{"compound": "Mg2STe", "space_group": "P-4m2", "method": "PBEsol", "crystallographic density D_x [g/cc]": 3.150, "average nearest-neighbor distance [Å]": 2.557, "lattice parameter along the a axis [Å]": 4.293, "cell parameter along the c axis [Å]": 5.957, "⟨d⟩ from the Mg site to its 4 NNs [Å]": 2.619}
{"compound": "pyrite iron disulphide", "space_group": "Pa-3", "method": "PBEsol", "crystallographic density D_x [g/cc]": 5.268, "average nearest-neighbor distance [Å]": 2.191, "lattice parameter along the a axis [Å]": 5.328, "⟨d⟩ from the Fe site to its 6 NNs [Å]": 2.221, "lab value": "density 5 g/cm³ (pyrite, specific gravity), a = 5.4 Å (pyrite, natural mineral, XRD Rietveld)"}
{"compound": "LaIr2", "space_group": "Fd-3m", "method": "PBEsol", "crystallographic density D_x [g/cc]": 15.60, "average nearest-neighbor distance [Å]": 2.856, "lattice parameter along the a axis [Å]": 7.638, "⟨d⟩ from the La site to its 16 NNs [Å]": 3.202, "lab value": "a = 7.694 Å (single crystal, single-crystal X-ray diffraction)"}
{"compound": "tantalum diantimonide", "space_group": "I4/mcm", "method": "PBEsol", "crystallographic density D_x [g/cc]": 10.91, "average nearest-neighbor distance [Å]": 2.884, "lattice parameter along the a axis [Å]": 6.691, "cell parameter along the c axis [Å]": 5.773, "⟨d⟩ from the Ta site to its 10 NNs [Å]": 2.914}
{"compound": "LaPd2", "space_group": "P6/mmm", "method": "r2SCAN", "crystallographic density D_x [g/cc]": 8.620, "average nearest-neighbor distance [Å]": 2.818, "lattice parameter along the a axis [Å]": 4.518, "cell parameter along the c axis [Å]": 3.833, "⟨d⟩ from the Pd site to its 3 NNs [Å]": 2.609}
{"compound": "fluorite cadmium(II) fluoride", "system": "-3% uniaxial deformation along [001]", "method": "PBEsol", "crystallographic density D_x [g/cc]": 6.513, "average nearest-neighbor distance [Å]": 2.319, "shortest F–neighbor distance in the first coordination shell [Å]": 2.319, "largest F–ligand distance in the first coordination shell [Å]": 2.319, "strain averaged over the two transverse directions [%]": 0.871, "lab value": "unstrained CdF2 (Fm-3m): density 6.382 g/cm³ (293 K, given as specific gravity)"}
{"compound": "NaCl-type scandium bismuthide", "method": "PBEsol", "crystallographic density D_x [g/cc]": 8.045, "average nearest-neighbor distance [Å]": 2.970, "lattice parameter along the a axis [Å]": 5.941, "⟨d⟩ from the Bi site to its 6 NNs [Å]": 2.970, "lab value": "a = 5.95 Å (NaCl type)"}
{"compound": "SrZn2Sb2", "space_group": "P-3m1", "method": "r2SCAN", "crystallographic density D_x [g/cc]": 5.635, "average nearest-neighbor distance [Å]": 2.832, "lattice parameter along the a axis [Å]": 4.507, "cell parameter along the c axis [Å]": 7.737, "⟨d⟩ from the Sr site to its 6 NNs [Å]": 3.345, "lab value": "a = 4.503, c = 7.721 Å (polycrystal)"}
{"compound": "TiAg3", "space_group": "I4/mmm", "method": "PBEsol", "crystallographic density D_x [g/cc]": 9.380, "average nearest-neighbor distance [Å]": 2.817, "lattice parameter along the a axis [Å]": 4.159, "cell parameter along the c axis [Å]": 7.604, "⟨d⟩ from the Ag site to its 12 NNs [Å]": 2.859}
{"compound": "hcp cadmium metal", "space_group": "P63/mmc", "method": "PBEsol", "remark": "doubtful: the k-mesh, or the interpolation on it, may be too coarse", "crystallographic density D_x [g/cc]": 8.985, "average nearest-neighbor distance [Å]": 3.012, "lattice parameter along the a axis [Å]": 3.012, "cell parameter along the c axis [Å]": 5.288, "⟨d⟩ from the Cd site to its 12 NNs [Å]": 3.088, "lab value": "density 8.7 g/cm³ (given as specific gravity), a = 2.979, c = 5.616 Å (hcp, polycrystal, 298 K, powder x-ray diffraction)"}
{"compound": "cubic rubidium telluride", "system": "-2% uniaxial deformation along [001]", "method": "r2SCAN", "crystallographic density D_x [g/cc]": 3.190, "average nearest-neighbor distance [Å]": 3.696, "shortest Rb–neighbor distance in the first coordination shell [Å]": 3.696, "largest Rb–ligand distance in the first coordination shell [Å]": 3.696, "strain averaged over the two transverse directions [%]": 0.603, "lab value": "unstrained Rb2Te (phase not stated): density 3.62 g/cm³ (pycnometric)"}
{"compound": "B1 zinc(II) selenide", "method": "r2SCAN", "crystallographic density D_x [g/cc]": 6.380, "average nearest-neighbor distance [Å]": 2.658, "lattice parameter along the a axis [Å]": 5.317, "shortest Zn–X distance (X any atom) [Å]": 2.658, "lab value": "ZnSe (F-43m): density 5.26 g/cm³ (300 K)"}